formula	space group	case	method	remark	result	experiment
L12 Pd₃V	-	+1.5% uniaxial deformation along [111]	PBEsol	not the ground state	volume 14.2 Å³ per atom	unstrained Pd3V (I4/mmm): volume 14.34 Å³/atom (diffraction)
Ge₂PbSi₂Sn₃	C2	-	LAK	-	theoretical band gap 0.00 eV	-
BaF₆W	Fm3̄m	-	r2SCAN	doubtful	lowest optical phonon at the zone centre (negative if imaginary) 23.90 cm⁻¹	-
SnGe4	Imma	+1.2% biaxial strain in the (100) plane	PET-OMat-S (machine-learned potential)	-	volume 26.9 Å³ per atom	-
Nb9Fe2Ru	C2/m	-1% biaxial strain in the (001) plane	r2SCAN	-	longest distance from Ru to its first shell of neighbours 2.794 Å; strain normal to the (001) plane 1.022 %	-
Cu2HgSnSTe3	Cm	at 4.5 GPa	HSE06	-	volume 26.0 Å³ per atom	-
CrNTa	P4/nmm	in the ZrCrN lattice	HISS	-	theoretical band gap 0.00 eV	-
PtTe₅	Cmmm	-	LDA (VWN)	-	density of states within about 0.2 eV of the Fermi level 0.299 states/eV per atom	-
GeNi₂	P6₃/mmc	+2% (0001) biaxial strain	LDA	without LO-TO splitting	top optical phonon 281 cm⁻¹	-
GeSi₆Sn₃	R3m	applied [0001]–[112̄0] shear of +2.25%	PBEsol	without LO-TO splitting	top optical phonon 453 cm⁻¹	-
wurtzite-stannite Ag₂S₄SiZn	-	+1% (001) biaxial strain	PBEsol	-	lowest optical phonon at the zone centre (negative if imaginary) 36.23 cm⁻¹	-
CdHgS₄Zn₂	I4̄	-	PBEsol	-	theoretical smallest direct gap 0.967 eV	-